* hexagonal LiBa2ZrP3O12 (P63, hexagonal): r2SCAN meta-GGA average volume per atom 14 Å³/atom
* monoclinic AlSiAsO5 (C2/c, monoclinic): r2SCAN meta-GGA average volume per atom 13 Å³/atom
* cubic AgSc3N (Pm-3m, cubic): r2SCAN meta-GGA average volume per atom 17 Å³/atom
* Sr2CaHgHf2ZrTiO12 (P1): r2SCAN meta-GGA average volume per atom 13 Å³/atom
* trigonal Ga2ZnPt2 (P-3m1, trigonal): r2SCAN meta-GGA average volume per atom 16 Å³/atom
* MoO3 (P-1): r²SCANh average volume per atom 13 Å³/atom; vs measured: MoO3 (Pnma): volume = 12.69 Å³/atom (diffraction)
* trigonal LiSiC (P-3m1, trigonal): r2SCAN meta-GGA average volume per atom 13 Å³/atom
* Ba2TcSi7O18 (P312): r²SCANh average volume per atom 13 Å³/atom
* TlInF6 (P1): r2SCAN meta-GGA average volume per atom 13 Å³/atom
* TlBiTe2 (R3m): HSE06+D3 average volume per atom 33 Å³/atom
* tetragonal Ti9Ge5Si2 (I-42m, tetragonal): DFT (PBEsol) average volume per atom 15 Å³/atom
* triclinic TlSbSe2 (P-1, triclinic): r²SCAN+rVV10 average volume per atom 29 Å³/atom; vs measured: TlSbSe2 (Cmmm): volume = 28.21 Å³/atom (diffraction)